formula & space group & case & lab value & functional & result \\
\hline
MgZnP2C2 & Pmm2 & - & - & DFT-r2SCAN & cell volume per atom 16.5 A^3/atom \\
ZrTiCrN$_3$ & Imm2, No. 44 & - & - & DFT-PBE & electronic density of states near the Fermi level (within about 0.2 eV) 0.352 states/eV per atom; spin polarisation of the electronic states near the Fermi level -15.80 %; max. atomic spin moment m$_s$ 2.124 Bohr magnetons \\
cubic AlSb & - & - & volume 28.86 Å³/atom (diffraction) & DFT-PBE & cell volume per atom 30.1 A^3/atom \\
Nb6BiSb & Pm-3 & -1.5% biaxial strain in the (001) plane, other dimensions held & - & DFT-PBEsol & mean nearest-neighbour distance 2.660 Å; d$_{min}$(Bi–first shell) 2.908 Å; longest Bi bond length in the first coordination shell 2.939 Å \\
NbOsO4 & Cmmm & +2% uniaxial strain along [100] & - & DFT-PBEsol & electronic density of states near the Fermi level (within about 0.2 eV) 0.490 states/eV per atom \\
BiAl2Ni4Sb & Pm & - & - & DFT-PBE & electronic density of states near the Fermi level (within about 0.2 eV) 0.403 states/eV per atom \\
CuBiNF & P3m1 & - & - & DFT-PBEsol & calculated E$_g$ (direct) 0.760 eV \\
B3NP2 & Imm2 & +3% biaxial strain in the (100) plane & - & DFT-PBEsol & cell volume per atom 10.0 A^3/atom \\
CuGeO$_2$ & P4/nmm, No. 129 & constrained to the SnGeO$_2$ lattice & - & rev-vdW-DF2 & electronic density of states near the Fermi level (within about 0.2 eV) 0.253 states/eV per atom \\
La-123 (Cu$_3$LaBa$_2$O$_7$) & - & under uniaxial strain of +3% in the [001] direction & - & DFT-PBEsol & cell volume per atom 13.8 A^3/atom \\
MgKP & P4/nmm, No. 129 & - & - & LAK & calculated E$_g$ (direct) 2.685 eV \\
Ga$_2$NaLi$_2$ & I4/mmm, No. 139 & - & - & DFT-PBE & formation enthalpy -0.06 eV/atom \\
NiFe & P-6m2 & - & Fe0.5Ni0.5 (alloy, Fm-3m): saturation moment per atom 1.65 μB (magnetisation) & LAK & net magnetic moment μ 1.76 μ_B/atom \\
Ga3PAsSb & P3m1 & - & - & PET-OMAD-S (machine-learned potential) & minimum optical phonon frequency ω$_{min}$ at the Γ point (imaginary modes negative) 45.79 cm^-1 \\
RuNbPb$_2$O$_6$ & P4/mmm, No. 123 & - & - & DFT-PBE & electronic density of states near the Fermi level (within about 0.2 eV) 0.280 states/eV per atom; spin polarisation of the electronic states near the Fermi level -50.36 %; max. atomic spin moment m$_s$ 0.834 Bohr magnetons \\
ZnN$_2$H$_4$Se & P2$_1$, No. 4 & constrained to the ZnN$_2$H$_4$Te lattice & - & DFT-PBEsol & mean nearest-neighbour distance 1.349 Å; average nearest-neighbor distance at the 6-coordinate Se site 2.690 Å \\